ordered BeCl1.5I0.5 in Cm was studied in revM11, where its calculated band gap equals 10.6 eV. C2H4N2Se2 in P2_1/c (on the lattice of C2H4N2S2) was studied in HSE06+D3, where its calculated minimum direct band gap equals 2.741 eV. the lanthanum aluminum lead germanide La2Al2Pb3Ge in P3m1 (+1.6% uniaxial strain along [11-20]) was studied in DFT-HSE06, where its V/N equals 29 A^3/atom. the lanthanum iron germanide La2FeGe4 in Amm2 was studied in PET-OMat-S (machine-learned potential), where its ΔH_f equals -0.6 eV atom⁻¹. Within PET-OMat-S (machine-learned potential), the silver cadmium germanide Ag6CdGe in P4/mmm is found to have a G_VRH of 14.75 GPa, a polycrystalline Young's modulus (Hill) of 41.67 GPa, an elastic stiffness coefficient c11 of 85.17 GPa, an elastic stiffness coefficient c12 of 78.01 GPa, an elastic stiffness coefficient c13 of 75.49 GPa and an elastic stiffness coefficient c33 of 91.46 GPa. Within r2SCAN+rVV10, V2FeTeS5 in Cm is found to have a ΔH_f of -0.7 eV atom⁻¹. Within DFT-PBEsol, NbCuTe2 in P21/m is found to have a density of electronic states g(E) within roughly 0.2 eV on either side of the Fermi level of 0.335 states/eV per atom. Within DFT-HSE06, Pb5Zn3Se4Te4 in Cm is found to have an absorption edge at α = 10 μm⁻¹ of 2.196 eV, a reflectance at 589 nm of 34.30 %, a real part of the complex refractive index at 589 nm of 3.802, an extinction coefficient κ (λ = 589 nm) of 0.300, a real part of the complex refractive index at 193 nm of 1.317 and an extinction coefficient κ (λ = 193 nm) of 1.819. 27H-SiC in P3m1 (+0.5% biaxial strain in the (0001) plane) was studied in DFT-HSE06, where its V/N equals 10 A^3/atom. In the lab, unstrained SiC (R3m) shows a volume of 10.33 Å³/atom (diffraction). Within revTPSS, the strontium yttrium molybdenum oxide Sr3Y2MoO9 in P-3m1 (on the lattice of Ba3Y2MoO9) is found to have an electron effective mass of 0.80 m₀. Within LDA (VWN), the copper iron oxide CuFeO2 in P6_3/mmc (spins up-down-up-down) is found to have a total magnetic moment per atom of 0.0 Bohr magnetons per atom. Experiment gives CuFeO2 (delafossite, rhombohedral, R-3m) a saturation moment per atom of 1.25 μB (powder, in a saturating field, 8 K, pulsed-field magnetization). intermetallic W2Mo2Ni in P1 was studied in DFT-r2SCAN, where its ΔH_f equals 0.2 eV atom⁻¹. Within DFT-r2SCAN, intermetallic PdAuAg2Ga6 in P2 is found to have a reflectance at 589 nm of 72.78 %, a real part of the complex refractive index at 589 nm of 2.383, an extinction coefficient κ (λ = 589 nm) of 4.855, a real part of the complex refractive index at 193 nm of 0.861 and an extinction coefficient κ (λ = 193 nm) of 1.850. Within SOGGA, Sr4SbAsBr2 in I-4m2 is found to have a G_VRH of 18.94 GPa, a polycrystalline Young's modulus (Hill) of 46.88 GPa, an elastic stiffness coefficient c11 of 86.06 GPa, an elastic stiffness coefficient c12 of 11.36 GPa and an elastic stiffness coefficient c13 of 10.69 GPa. tetragonal NbGdO4 (+2.4% biaxial strain in the (001) plane) was studied in DFT-HSE06, where its calculated band gap equals 5.4 eV. As measured, unstrained NbGdO4 (monoclinic fergusonite, C2/c) has a band gap of 4.93 eV (powder, UV-vis diffuse reflectance). Within HSE12s, Mg4LaZn in Pmma is found to have a density of electronic states g(E) within roughly 0.4 eV on either side of the Fermi level of 0.432 states/eV per atom. Within DFT-PBEsol, the vanadium cobalt germanide VCo6Ge in P4/mmm (-0.5% biaxial strain in the (001) plane) is found to have an ε_zz (z normal to the (001) plane) of 0.703 %. TeSe in P1 was studied in DFT-r2SCAN (remark: doubtful: it relaxed to a cell whose proportions differ from the given one's by over 8%), where its bulk modulus B equals 16 GPa. C4H5N3O2 in P1 (at 4.5 GPa) was studied in HSE06+D3(BJ), where its calculated minimum direct band gap equals 3.173 eV. Within DFT-r2SCAN, InTi2N MAX phase (+3% biaxial strain in the (0001) plane) is found to have a density of electronic states g(E) within roughly 0.2 eV on either side of the Fermi level of 0.584 states/eV per atom, a strain energy E_s of 15.65 meV/atom and a mean in-plane stress σ_∥ (positive = tensile) of 6.054 GPa. Within LDA+U, C14H26NiO6 in P-1 is found to have a total magnetic moment per atom of 0.0 Bohr magnetons per atom. Within DFT-r2SCAN, the ytterbium silver mercury germanide Yb3Ag2HgGe3 in Ima2 (remark: doubtful: the average over energy may be far from the value at the Fermi level itself, and can even change the other way) is found to have a density of electronic states g(E) within roughly 0.4 eV on either side of the Fermi level of 4.432 states/eV per atom. Within DFT-r2SCAN, BiBa2O3F in P4/nmm is found to have a V/N of 20 A^3/atom. intermetallic Pt4Cu3Al in I4/mmm was studied in DFT-r2SCAN, where its elastic stiffness coefficient c33 equals 224.3 GPa, its elastic stiffness coefficient c44 equals 103.0 GPa, its Poisson's ratio (Voigt–Reuss–Hill average) equals 0.362, its polycrystalline longitudinal sound velocity equals 4.450 km s⁻¹, its isotropic aggregate V_S equals 2.070 km s⁻¹ and its θ_D^el equals 290.6 K. Within MACE-MPA-0+D3(BJ) (machine-learned potential), YCa3NP2 in Immm (remark: without LO-TO splitting) is found to have a highest optical phonon frequency at Γ of 509 1/cm. Within TASK, TaK3SeTe3 in R3m (-0.5% uniaxial strain along [0001]) is found to have a calculated band gap of 2.3 eV. Within GW (G₀W₀@PBEsol), beta-Li3PO4 (-3% uniaxial strain along [100], other dimensions held) is found to have a calculated minimum direct band gap of 9.177 eV. When unstrained Li3PO4 (Pnma) is measured, the optical gap is 8.37 eV (single crystal, 78 K, optical absorption edge at K = 100 cm-1). Within r2SCAN+D3(BJ), N in P63/mmc (at 1.5 GPa) is found to have a V/N of 17 A^3/atom. Within DFT-HSE06, RhCo2 in Fd-3m is found to have a density of electronic states g(E) within roughly 0.2 eV on either side of the Fermi level of 0.303 states/eV per atom, a spin polarization near the Fermi level of -34.00 % and a largest atomic spin magnetic moment of 2.101 μB. Within r2SCAN-L, Au5Pt in P-62m is found to have a V/N of 18 A^3/atom. Within DFT-HSE06, the lead magnesium selenide PbMgSe2 in Amm2 (on the lattice of PbCdSe2) is found to have a calculated band gap of 1.0 eV. intermetallic BaAuSn in P6_3/mmc was studied in DFT-PBEsol, where its ρ equals 8.161 g/cm3, its ⟨d_NN⟩ equals 3.017 Å, its a-axis length equals 4.694 Å, its lattice parameter c equals 9.663 Å and its closest interatomic contact involving gold equals 2.710 Å.